Simulation summary

RbCo2As2 [I4/mmm] was studied in r²SCAN, where its mass density equals 5.80 g/cc, its cohesion energy equals 3.54 eV per atom and its density of states at the Fermi level equals 0.36 per eV per atom. CsSn₂Br₅ [I4/mcm] was studied in r2SCAN+rVV10, where its calculated direct band gap equals 2.83 eV. When CsSn2Br5 (I4/mcm) is measured, the optical gap is 3.3 eV (powder, diffuse reflectance). Cu₆HfTaTe₇I [Cm] was studied in r2SCAN+rVV10, where its average volume per atom equals 26.3 Å³ per atom. Within HSE06+D3, Bi₂GeTe₄ [R-3m] is found to have a calculated direct band gap of 0.77 eV, a mass density of 7.82 g/cc and an energy above the lowest-energy combination of other phases of 6 meV/atom. When it is measured, the band gap is 0.2 eV and the density is 7.512 g/cm³ (trigonal, calculated from X-ray cell). Ir₄BeSi₂ [Pnma] was studied in r²SCAN, where its pressure coefficient dν/dP of the highest optical mode at Γ equals 2.82 cm⁻¹ per GPa, its Grüneisen constant of the highest-wavenumber vibration at the Brillouin zone centre equals 1.63, its pressure coefficient of the highest-frequency Raman mode equals 3.14 cm⁻¹ per GPa, its γ_min for Γ-point modes with ω > 50 cm⁻¹ equals 0.68, its bulk modulus K under hydrostatic loading equals 266 GPa and its ω_max(Γ) without LO-TO splitting equals 463 cm-1. Within HSE06, Pb₃MoO₆ [Pnma] is found to have a calculated direct band gap of 3.80 eV, a mass density of 7.03 g/cc and an energy above the lowest-energy combination of other phases of 25 meV/atom. FeGaAl₂O₆ [R3] (temperature: 300, grain: 20) was studied in r2SCAN+U, where its 4-phonon to total scattering rate ratio τ_4ph⁻¹/τ_tot⁻¹ for heat-carrying modes (phonon BTE, r2SCAN+U, 300 K) equals 3.0 % and its MFP above which phonons contribute half of κ_L at 300 K from the Boltzmann transport equation with r²SCAN+U equals 77.1 nm. MgHgSeS [R3m] was studied in r2SCAN+rVV10, where its E_form equals -0.88 eV per atom. La3Ti2Ge4N11 [Pc] was studied in r²SCAN, where its E_form equals -1.01 eV per atom. Ti3GeO8 [P-4m2] (gap: G0W0) was studied in G0W0 from r2SCAN, where its calculated G0W0 direct quasiparticle gap equals 4.39 eV. 4H-SiC [P63mc] was studied in HSE06, where its calculated direct band gap equals 4.38 eV, its mass density equals 3.24 g/cc and its energy above the lowest-energy combination of other phases equals -276 meV/atom. As measured, it has a density of 3.21 g/cm³ (mixed 4H and 6H, ceramic, sintered with 1.5 wt% C added, about 0.6 wt% O in powder). As measured, SiC (cubic, F-43m) has a smallest direct gap of 6.0 eV (300 K). Within derived from AMSET without the carriers' screening of phonons (r2SCAN's bands fitted to HSE06's, with spin-orbit coupling), and from the phonons' Boltzmann equation (r2SCAN+rVV10), Pt₂SnSiSe₂ [R3] (temperature: 300) is found to have a p-type zT_max at 900 K with κ_lat extrapolated from 300 K of 0.95. Within r²SCAN, YSiS [P3m1] is found to have an average volume per atom of 20.9 Å³ per atom. Within r2SCAN+rVV10, Mg₃BiSb₅ [I2₁2₁2₁] (temperature: 300) is found to have a lattice thermal conductivity κ_L in the c direction at 300 K from the phonon BTE with the r2SCAN functional of 2.13 W/(m·K). LaPt₃B [P4mm] was studied in r²SCAN, where its G-modulus equals 63 GPa and its modulus of elasticity equals 170 GPa. Sr₃FeWMoO₉ [P4mm] was studied in r²SCAN, where its largest atom-resolved magnetic moment equals 3.66 Bohr magnetons, its saturation magnetization equals 0.00 T, its unsigned degree of spin polarisation at E_F equals 0.00 % and its ferromagnetic stabilization energy relative to the lowest competing magnetic order equals -145 meV per magnetic atom.